First-principles data

Task: estimate the PBEsol result for zinc-blende CdTe [F-43m] (+3% shear strain between [110] and [001]).
Answer: calculated E_g 0.6 eV
Experimentally, unstrained CdTe (F-43m) has a band gap of 1.4 eV (298 K, direct).

Task: estimate the PBEsol result for rock-salt ClRb [Fm-3m].
Answer: calculated E_g 4.9 eV
As measured, ClRb (Fm-3m) has a band gap of 8.5 eV (NaCl structure).

Q: What does PBEsol give for ordered Mg0.5Zn0.5Al2Te4 [F-43m]?
A: The calculated E_g is 0.6 eV.

Q: What does HSE06@PBE give for tetragonal O3W [P4/nmm] (-4.5% biaxial strain parallel to (110), zero out-of-plane strain)?
A: The calculated E_g is 2.2 eV.
Experimentally, unstrained O3W (phase not stated) has a band gap of 2.6 eV (direct).

Task: estimate the PBEsol result for ordered PtNiGe0.5Si1.5 [Pm] (+0.5% uniaxial strain parallel to [010]).
Answer: calculated E_g 0.0 eV

Q: What does r2SCAN give for C2Hf2N3Ti3 [Imm2] (+2% biaxial strain parallel to (001), zero out-of-plane strain)?
A: The calculated E_g is 0.0 eV.

Task: estimate the PBE result for Al2As4Ga3InP2 [P1] (+2% uniaxial strain parallel to [100]).
Answer: calculated E_g 0.9 eV

Task: estimate the GW (G₀W₀@PBEsol) result for BrCu-IV [P4/nmm].
Answer: calculated E_g 1.8 eV
Experimentally, BrCu (zinc blende, F-43m) has a band gap of 2.91 eV (300 K).

Task: estimate the r2SCAN+rVV10 result for ordered Hf0.25Zr0.25Ti0.5Cr2 [P3m1] (keeping the HfZrTi2W8 lattice) (remark: doubtful).
Answer: calculated E_g 0.0 eV

Q: What does r2SCAN give for ordered RuGe0.75Si0.25 [R3]?
A: The calculated E_g is 0.2 eV.

Task: estimate the PBE0 result for 2H-S2Sn (under biaxial strain of +1.6% in the (0001) plane).
Answer: calculated E_g 2.5 eV
Experimentally, S2Sn (P-3m1) has a band gap of 2.22 eV (single crystal, n-type, grown by chlorine vapor transport).

Task: estimate the vdW-DF-cx result for BFe [Pnma] (under biaxial strain of +2% in the (010) plane).
Answer: calculated E_g 0.0 eV
Experiment gives unstrained BFe (Pnma) a band gap of 0 eV (a metal, no gap).

Q: What does LDA give for alpha-CuInSe2 (pressure: 0.5 GPa)?
A: The calculated E_g is 0.0 eV.
Measurements on CuInSe2 (I-42d) at ambient pressure find a band gap of 1.06 eV (0 K).

Task: estimate the PBEsol result for ordered Sr0.5Ca0.5Al2Si2 [P2/m] (-3% biaxial strain parallel to (001), zero out-of-plane strain).
Answer: calculated E_g 0.0 eV

Task: estimate the PBE result for CaLu2ZrCu4 [R-3m] (-1.5% uniaxial strain along [0001]).
Answer: calculated E_g 0.0 eV

Q: What does GW (G₀W₀@PBE) give for F4NaY [R-3m]?
A: The calculated E_g is 10.2 eV.

Task: estimate the PBE+D3 result for BaS2 [I4/mmm].
Answer: calculated E_g 1.2 eV
Experimentally, BaS2 (C2/c) has a band gap of 2.72 eV (nanostructure, diffuse reflectance).

Q: What does PBEsol give for NbSi4Ti [Pmma] (under biaxial strain of -1.5% in the (001) plane)?
A: The calculated E_g is 0.0 eV.

Task: estimate the HSE06@PBE result for Cl2ILi [R-3m] (pressure: 3 GPa).
Answer: calculated E_g 2.2 eV

Q: What does r2SCAN give for AsCu6SbSe8 [Amm2] (under biaxial strain of +0.75% in the (001) plane)?
A: The calculated E_g is 0.0 eV.

Q: What does HSE06@PBE give for BaH2 [P-62m]?
A: The calculated E_g is 4.2 eV.

Task: estimate the LDA result for W2Mo2S5Se3 [P3m1] (+1.2% biaxial strain in the (0001) plane) (remark: doubtful: the gap is so narrow that the bands may be crossed or inverted).
Answer: calculated E_g 0.1 eV

Q: What does revPBE give for ordered Hf0.25Zr0.25Ti0.5O2 [Pm] (under biaxial strain of +2% in the (001) plane)?
A: The calculated E_g is 2.1 eV.

Q: What does r2SCAN give for ordered Sn0.5Ge2.5N4 [R-3m]?
A: The calculated E_g is 1.8 eV.

Task: estimate the PBEsol result for spinel Ga2O4Zn [Fd-3m].
Answer: calculated E_g 2.5 eV

Q: What does r2SCAN give for AsB3Sb2 [Imm2]?
A: The calculated E_g is 0.8 eV.

Q: What does RPBE give for AgBrClNa [R3m]?
A: The calculated E_g is 2.5 eV.

Task: estimate the HSE06@PBE result for Ag3CsO2 [P-3m1].
Answer: calculated E_g 2.5 eV

Q: What does HSE06@PBE give for Al3GaO6 [R-3] (R-3 order with 29% unlike pairs)?
A: The calculated E_g is 6.7 eV.
Measurements on Al3GaO6 (alloy, R-3c) find a band gap of 7.88 eV (film, XPS energy-loss onset).

Q: What does HSE06 give for Bi2MgO6Ti [R-3] (under biaxial strain of +1% in the (0001) plane)?
A: The calculated E_g is 3.7 eV.

Task: estimate the PBE result for Ge3Si3N8 [Imm2] (+2.25% shear strain between [001] and [010]).
Answer: calculated E_g 2.0 eV

Q: What does MS2 give for ordered SrZr0.5Hf0.5O3 [P4/mmm] (pressure: 8 GPa)?
A: The calculated E_g is 3.9 eV.